At the PBE+D3(BJ) level, trigonal MgAl₂SiO₆ (space group P-3m1, no. 164) shows an effective mass of electrons of 0.47 m₀. According to DFT-PBE, tetragonal Pb₂HfSnO₆ (space group I4/m, no. 87) has an effective mass of electrons of 0.31 m₀. According to DFT (LDA), monoclinic ordered GeS₀.₅Se₀.₂₅Te₀.₂₅ (space group Pm, no. 6) has an effective mass of electrons of 0.21 m₀. At the DFT (LDA) level, WMoSeSTe2 (space group P3m1) (+1.6% uniaxial strain along [11-20], other dimensions held) shows an effective mass of electrons of 0.87 m₀. According to DFT-PBEsol, tetragonal Sr₂HfSnO₆ (space group P4/mmm, no. 123) has an effective mass of electrons of 0.32 m₀. According to rVV10, tetragonal ordered Ge₀.₂₅Sn₀.₇₅O (space group P4mm, no. 99) has an effective mass of electrons of 0.29 m₀. According to DFT-PBEsol, rhombohedral ordered In₀.₅Ga₀.₅AlO₃ (space group R3, no. 146) (-1.2% uniaxial strain along [0001]) has an effective mass of electrons of 0.31 m₀. At the DFT-PBEsol level, K2ZnC2O6 (space group R-3m) (remark: doubtful) shows an effective mass of electrons of 0.65 m₀. According to BLYP, Ruddlesden-Popper Sr₂ZrO₄ (-1.5% biaxial strain in the (001) plane) (remark: doubtful) has an effective mass of electrons of 0.54 m₀. At the DFT-PBE level, c-ZrO₂ shows an effective mass of electrons of 0.81 m₀. According to DFT-PBE, rhombohedral BiSbSe₂Te (space group R3m, no. 160) has an effective mass of electrons of 0.12 m₀. At the DFT-PBEsol level, Ga5AlP4As2 (space group Cm) (remark: doubtful) shows an effective mass of electrons of 0.15 m₀. At the PBE+D3 level, monoclinic ordered Sn₁.₅Ge₀.₅SiN₄ (space group Pm, no. 6) (-3.6% biaxial strain in the (001) plane, other dimensions held) shows an effective mass of electrons of 0.26 m₀. According to DFT-PBE, trigonal HfSiC₂ (space group P3m1, no. 156) (-1.5% biaxial strain in the (11-20) plane) has an effective mass of electrons of 0.53 m₀. According to DFT-PBE, Li2SrGeS4 (space group I-42m) (-0.8% biaxial strain in the (001) plane) has an effective mass of electrons of 0.42 m₀. According to DFT-PBE, rhombohedral Li₂TaAsO₆ (space group R3, no. 146) (+1.2% biaxial strain in the (0001) plane) has an effective mass of electrons of 0.69 m₀. At the DFT (LDA) level, α-B (space group R-3m, no. 166) (-2.4% biaxial strain in the (10-10) plane) shows an effective mass of electrons of 2.51 m₀. As measured, unstrained B (β-rhombohedral, R-3m) has an electron mass of 4.5 m_e. According to PBE+D3(BJ), monoclinic ScTaCl₈ (space group P2, no. 3) (+4.5% shear strain between [010] and [100]) has an effective mass of electrons of 2.75 m₀. According to DFT-r2SCAN, a two-dimensional (2D) nanosheet of Sb₂Se₂Te (+1.5% biaxial strain in its plane) has an effective mass of electrons of 0.13 m₀. At the SCAN level, monoclinic ordered Al₀.₅Sc₀.₂₅In₀.₂₅N (space group P2/m, no. 10) (+1.6% uniaxial strain along [001]) (remark: doubtful) shows an effective mass of electrons of 0.58 m₀. According to WC, rhombohedral MgScGaO₄ (space group R3m, no. 160) has an effective mass of electrons of 0.41 m₀. According to DFT-PBE, Sr3BAsO3 (space group P63/mmc) has an effective mass of electrons of 0.26 m₀. At the DFT (LDA) level, cubic CsKS (space group F-43m, no. 216) shows an effective mass of electrons of 0.34 m₀. At the DFT-PBE level, monoclinic Ga₅AlP₆ (space group Cm, no. 8) (remark: doubtful) shows an effective mass of electrons of 0.15 m₀. At the DFT-PBE level, Mg4ZrN4 (space group P-43m) (+0.5% biaxial strain in the (001) plane) shows an effective mass of electrons of 0.39 m₀. At the DFT (LDA) level, orthorhombic ordered Sb₂Se₁.₅S₁.₅ (space group Pmn2₁, no. 31) (-0.8% biaxial strain in the (010) plane) shows an effective mass of electrons of 0.43 m₀. At the GLLB-SC level, cubic ordered Ba₀.₅Sr₀.₅TiO₃ (space group Fm-3m, no. 225) (+1.5% biaxial strain in the (001) plane) shows an effective mass of electrons of 0.78 m₀. According to r²SCAN+D3(BJ), orthorhombic BiTeBr (space group Pnma, no. 62) has an effective mass of electrons of 0.27 m₀. In the lab, BiTeBr (P3m1) shows an electron mass of 0.16 m_e (in the basal plane, Shubnikov-de Haas oscillations). According to DFT-r2SCAN, SbFeO3 (space group R3m) has an effective mass of electrons of 2.77 m₀. According to DFT-PBEsol, Pb3Ti2SnO9 (space group Cm) has an effective mass of electrons of 1.33 m₀. At the DFT-PBEsol level, rhombohedral ZnGeN₂ (space group R-3m, no. 166) (+1% biaxial strain in the (10-10) plane) shows an effective mass of electrons of 0.42 m₀. According to DFT-PBEsol, rhombohedral Ga₆InN₇ (space group R-3m, no. 166) (at 6 GPa) has an effective mass of electrons of 0.23 m₀.